Simulation summary

Pb2ZnH6 (space group I4/mmm) was studied in HSE, where its calculated energy band gap equals 0.00 eV. Within WC, W₂Mo₅ (space group #12) (-0.5% uniaxial strain along [001]) is found to have a volume of 15.6 Å³/atom. Ge₄S₄SeTe₃ (space group #160) was studied in GGA-PBEsol, where its formation enthalpy equals -0.13 eV per atom. Within PET-MAD-S 1.6 (machine-learned potential), Ti₃Nb₃Al₂C₄ (space group #156) is found to have a formation enthalpy of -0.83 eV per atom. SiSe₂ (space group #72) was studied in DFT-LDA (remark: doubtful: it relaxed to a cell whose proportions differ from the given one's by over 8%), where its volume equals 25.8 Å³/atom. When SiSe2 (Ibam) is measured, the volume is 28.25 Å³/atom (diffraction). MgHgS2 (space group R3m) (-0.8% uniaxial strain along [11-20]) was studied in PET-MAD-S 1.6 (machine-learned potential), where its energy relative to the unstrained structure equals 0.236 meV/atom and its uniaxial normal stress (compression negative) equals -0.370 GPa. Within DFT-LDA, ordered Al₂S₁.₅Se₁.₅ (space group #10) is found to have a calculated energy band gap of 0.50 eV. AlPO₄ (space group #82) (-2% biaxial strain in the (001) plane) was studied in GW (G₀W₀@PBE), where its calculated minimum direct band gap equals 9.152 eV. Nb₂CN (space group #123) was studied in GGA-PBE, where its volume equals 11.1 Å³/atom. Within r²SCAN, ZrCoAs (space group #131) is found to have an average DOS within approximately ±0.4 eV of the Fermi level of 0.674 states/eV per atom and an energy per atom referenced to the F-43m atomic arrangement of 503.1 meV/atom. SbB₂N₃ (space group #42) was studied in MACE-MPA-0 (machine-learned potential) (remark: doubtful: it includes the strain energy of another functional's geometry), where its formation enthalpy equals -0.29 eV per atom. Within PET-OMAD-S (machine-learned potential), TiWN₂ (space group #187) (at 4 GPa) (remark: without LO-TO splitting) is found to have an ω_max(Γ) of 666 cm^-1. Within GGA-PBE, TaNbVN₃ (space group #6) is found to have a volume of 10.2 Å³/atom. FeNiB₂ (space group #119) (+1.2% biaxial strain in the (100) plane) was studied in GGA-PBE, where its average DOS within approximately ±0.2 eV of the Fermi level equals 0.595 states/eV per atom, its DOS spin polarization near E_F equals -29.20 %, its max. atomic spin moment m_s equals 1.275 μ_B, its energy relative to the unstrained structure equals 2.714 meV/atom and its mean in-plane stress σ_∥ (positive = tensile) equals 4.598 GPa. FeCo₂Pt (space group #12) was studied in GGA-PBEsol, where its average DOS within approximately ±0.2 eV of the Fermi level equals 1.235 states/eV per atom, its average Fermi velocity equals 2.561 10⁵ m/s, its DOS spin polarization near E_F equals -73.86 % and its max. atomic spin moment m_s equals 2.702 μ_B. Al4As3P (space group P-43m) was studied in GFN1-xTB (tight binding), where its G_VRH equals 30.47 GPa, its VRH Young's modulus equals 79.69 GPa, its C11 equals 95.29 GPa, its C12 equals 56.05 GPa, its C44 equals 40.92 GPa and its Poisson's ratio from the Hill-averaged bulk and shear moduli equals 0.308. zinc blende AlAs (space group #216) (+0.75% uniaxial strain along [111]) was studied in HSE06@PBE, where its calculated energy band gap equals 2.08 eV. Experiment gives unstrained AlAs (F-43m) a band gap of 2.16 eV. Within WC, TiCd (space group #129) (remark: doubtful) is found to have an average Fermi velocity of 3.592 10⁵ m/s. Within GGA-PBEsol, Ba₂ZrPbO₆ (space group #87) is found to have a formation enthalpy of -2.59 eV per atom. Within LAK, NiIn₄AuSn₄ (space group #5) (remark: doubtful) is found to have an average DOS within approximately ±0.2 eV of the Fermi level of 0.233 states/eV per atom. NbTaRuCo5 (space group Pmm2) (at 7.5 GPa) was studied in r²SCAN, where its volume equals 11.9 Å³/atom. LuGa3O6 (space group Cm) was studied in GGA-PBEsol, where its volume equals 11.7 Å³/atom. MnFe2CoNi8 (space group Pmm2) was studied in GGA-PBE, where its lattice parameter a equals 3.539 Å, its cell parameter along the b axis equals 3.572 Å, its c-axis lattice parameter equals 10.63 Å, its mass per unit volume equals 8.586 g/cm³, its average nearest-neighbor distance equals 2.487 Å and its shortest center-to-vertex distance in the Co coordination polyhedron equals 2.452 Å. Hf3ZrS4Se4 (space group P3m1) (+1.6% biaxial strain in the (0001) plane) was studied in PET-OMat-S+D3(BJ) (machine-learned potential), where its volume equals 23.5 Å³/atom.